First-principles data

Formula & Symmetry & System & Method & Remark & Result & expt. \\
\hline
AlSbSe4 & P2/m & - & rev-vdW-DF2 & - & V/N 24.1 Å^3/atom & - \\
hafnium platinum nickel silicide (Hf2PtNiSi2) & R3m & - & PET-OMat-S (machine-learned potential) & - & V/N 17.4 Å^3/atom & - \\
Rh4Sb4SeS3 & R3 & +3% biaxial strain in the (0001) plane & SCAN+rVV10 & doubtful & me* 2.20 m_e & - \\
scandium yttrium selenide (ScYSe3) & P21/m & - & hybrid DFT (HSE06) & without LO-TO splitting & ω_max(Γ) 298 cm^-1 & - \\
Al2TaC2 & C2/c & - & AM05 & doubtful: it includes the strain energy of another functional's geometry & ΔEf 0.06 eV per atom & - \\
zinc hafnium oxide (Zn2Hf7O16) & R-3 & - & DFT (PBEsol) & - & V/N 11.6 Å^3/atom & - \\
scandium vanadium boride (ScV2B6) & P6/mmm & - & SevenNet-l3i5 (machine-learned potential) & - & ΔEf -0.81 eV per atom & - \\
GeSiO4 & C2221 & +1.5% biaxial strain in the (010) plane, other dimensions held & WC & - & computed lowest direct bandgap 4.412 eV & - \\
scandium bismuth oxide (Sc2Bi4O9) & C2/m & - & DFT (r2SCAN) & - & V/N 16.2 Å^3/atom & - \\
Ca-Ag compound CaAg & Pm-3m & - & DFT (PBEsol) & - & V/N 24.2 Å^3/atom & CaAg (Cmcm): volume = 27.22 Å³/atom (diffraction) \\
GaSCl & P3m1 & - & RS-DDH & - & computed lowest direct bandgap 4.492 eV & - \\
ruthenium tin phosphide (Ru6Sn5P) & Immm & - & DFT (PBEsol) & - & ΔEf -0.07 eV per atom & - \\